AlMnLa3S7 [#173], magnetic ordering: ferromagnetic by r2SCAN -> largest spin moment on one atom 4.351 μB
C$_{12}$H$_{4}$I$_{4}$O$_{2}$S$_{4}$ [P$\bar{1}$, no. 2], under 3 GPa by r²SCAN+D3(BJ) -> lattice constant a 6.591 Å, lattice constant b 7.049 Å, lattice constant c 9.440 Å, density 3.548 g/cm³, mean distance to the nearest neighbour 1.423 Å, shortest distance from H to its first shell of neighbours 1.077 Å [experiment: C12H4I4O2S4 (P-1): a = 7.1, b = 7.729, c = 9.751 Å (single crystal, 300 K, synchrotron single-crystal X-ray diffraction, on the paper's own axes)]
GaAl$_{3}$N$_{2}$P$_{2}$ [P3m1, no. 156] by LAK (remark: doubtful: the gap is so narrow that the bands may be crossed or inverted) -> theoretical band gap 0.12 eV
CoPt6In [P4/mmm], +1% biaxial strain in the (001) plane by LDA (remark: not the ground state) -> theoretical band gap 0.00 eV